Computed values

crystal; symmetry; case; functional; remark; result; observed
Na3Sn2F6Cl; No. 167; -; TPSSh; -; "theoretical widest gap near the Fermi level 4.078 eV; theoretical gap between filled and empty levels 4.078 eV"; band gap 3.88 eV (UV-vis-NIR diffuse reflectance)
ordered PtS0.8Se0.6Te0.6; No. 1; neutral Pt vacancy (next to 2 S, 2 Se and 2 Te), simulation box of 30 atoms; HSE06+D3(BJ); doubtful: the cell, or its vacuum, may be too small for this result; density of states within about 0.4 eV of the Fermi level 0.134 states/eV per atom; -
SrIrGaO6; P312; (11-20) surface, 5.1 Å film; HSE; -; theoretical smallest direct gap 2.041 eV; -
NiSnSb; R-3m; -; optB88-vdW; doubtful: it includes the strain energy of another functional's geometry; energy of formation -0.08 eV per atom; -
BaZn2GeSi; No. 107; Ba-site Sr, substituted fraction x = 1/5; rVV10; -; substitution energy 0.18 eV; -
SrCaGe; P31m; Ba substituting for Sr, 1 in 9; HISS; -; "theoretical widest gap near the Fermi level 0.348 eV; theoretical gap between filled and empty levels 0.348 eV"; -
Sr2CuWO6; I4/m; -; r²SCAN; -; net moment 0.10 μB per atom; -
FeSi-type RuSi; P213; Ni substituting for Si, 1 in 16; r²SCAN; -; "lattice constant a 4.698 Å; mean distance from the doped site to its 13 nearest neighbours 2.679 Å; change in volume per atom -0.496 %"; -
TiSi; Cmmm; -; GGA-PBEsol; doubtful: a label or description may not fit the structure that was computed; energy of formation -0.61 eV per atom; TiSi (Pnma): formation enthalpy -39.2 kcal/mol (298 K)
GaInAs2; Pmc21; (110) surface, 10.7 Å film; sX-LDA; -; ionization potential 5.38 eV; -
Au6CuAl2; Fmmm; (001) surface, 12.4 Å film; GGA-PBEsol; doubtful; density of states within about 0.2 eV of the Fermi level 0.321 states/eV per atom; -
Mg2Pt9Ag; P4/mmm; -; rev-vdW-DF2; -; density of states within about 0.4 eV of the Fermi level 0.795 states/eV per atom; -